Computed values

CaCd₃Al [I4mm], 2 GPa by r2SCAN+D3(BJ)+SOC → volume 22.6 Å³/atom
wurtzite BeSe by r2SCAN+D3(BJ) → volume 17.0 Å³/atom
Nb₅VMo₂ [C2] by r²SCAN → volume 16.8 Å³/atom
TiSi₃C₄ [R3m] by HSE → volume 10.9 Å³/atom
MoCu₃ [P6₃/mmc] by HSE → volume 12.8 Å³/atom
Nb₂Co₃Pd [C2] by PET-OMat-S (machine-learned potential) → volume 14.0 Å³/atom
FeNi₇ [Fm3̄m] by MACE-MPA-0 (machine-learned potential) → volume 11.0 Å³/atom
α-TeO₂ [P4₁2₁2] by r²SCAN → volume 15.1 Å³/atom; vs experiment: volume = 14.66 Å³/atom (diffraction)